Simulation summary

| Crystal | Space group | System | Functional | Volume [Å³/atom] | expt. |
|---|---|---|---|---|---|
| Ge2 S1 Se1 Sn2 Te2 | Pm | under an applied pressure of 2 GPa | PET-OMat-S (machine-learned potential) | 26.3 | - |
| Pd2Sb | Cmc21 | - | MACE-MPA-0 (machine-learned potential) | 18.1 | - |
| A15 Nb3In | - | - | HSE06 | 18.4 | volume = 18.64 Å³/atom (diffraction) |
| Ir1 Mg3 O6 | R-3 | +2% (0001) biaxial strain | r2SCAN | 11.0 | - |
| V5Ru4Ni | P4/mmm | - | PET-OMat-S (machine-learned potential) | 13.3 | - |
| Ag2 Ir1 Mn3 | Pm | -1% (001) biaxial strain | CHGNet 0.3.0 (machine-learned potential) | 15.2 | - |
| Al2 Ca1 S2 Se2 | P-4 | - | HSE06 | 25.3 | - |
| K2 Li1 S6 Yb3 | C2/m | - | r2SCAN | 23.9 | - |
| Cd1 K1 Rb1 Te1 | F-43m | - | LDA | 34.1 | - |
| In3 Zr1 | I4/mmm | - | r2SCAN | 22.4 | - |
| Cu2GaAlS4 | I-4 | -3% uniaxial strain along [110] | r2SCAN | 18.2 | - |
| epsilon-cobalt monosilicide | - | -3% (110) biaxial strain | r2SCAN | 10.1 | - |